{"compound": "LiPtF6", "space_group": "R-3", "method": "DFT-PBEsol", "average volume per atom [A^3/atom]": 12.2}
{"compound": "cesium silver indium chloride double perovskite", "system": "external pressure of 0.5 GPa", "method": "DFT-PBE", "average volume per atom [A^3/atom]": 29.7, "experimental value": "Cs2AgInCl6 (Fm-3m) at ambient pressure: volume = 28.68 Å³/atom (213 K, diffraction)"}
{"compound": "TiWTaC3", "space_group": "P3m1", "system": "(0001) biaxial strain, ε = -1%", "method": "PET-MAD-S 1.6 (machine-learned potential)", "average volume per atom [A^3/atom]": 10.4}
{"compound": "demicheleite-(Br) (bismuth sulfobromide)", "method": "r2SCAN+D3(BJ)", "average volume per atom [A^3/atom]": 27.5, "experimental value": "volume = 26.00 Å³/atom (diffraction)"}
{"compound": "ordered Ga0.75Al0.25N", "space_group": "Cm", "system": "Cm ordering, 33% unlike pairs", "method": "DFT-PBE", "average volume per atom [A^3/atom]": 11.5}
{"compound": "Sn2CSi5", "space_group": "Cmm2", "system": "-1.5% uniaxial strain along [010]", "method": "DFT-PBE", "average volume per atom [A^3/atom]": 20.6}
{"compound": "ordered Cd0.5Zn0.5Se", "space_group": "R3m", "method": "DFT-r2SCAN", "average volume per atom [A^3/atom]": 25.6}
{"compound": "ordered Cd0.5Zn0.5Te", "space_group": "P3m1", "method": "PET-OMAD-S+D3(BJ) (machine-learned potential)", "average volume per atom [A^3/atom]": 29.9}
{"compound": "lanthanum tantalate", "space_group": "P2/c", "method": "DFT-PBE", "average volume per atom [A^3/atom]": 14.0, "experimental value": "LaTaO4 (Cmc21): volume = 13.72 Å³/atom (diffraction)"}
{"compound": "Ca2BiNbO6", "space_group": "P4/mmm", "method": "DFT-PBE", "average volume per atom [A^3/atom]": 15.1}
{"compound": "GaAlO3", "space_group": "R3c", "method": "DFT-r2SCAN", "average volume per atom [A^3/atom]": 9.0}
{"compound": "CoNi3Si8", "space_group": "R-3m", "system": "-2% [100] uniaxial strain", "method": "GFN1-xTB (tight binding)", "average volume per atom [A^3/atom]": 14.5}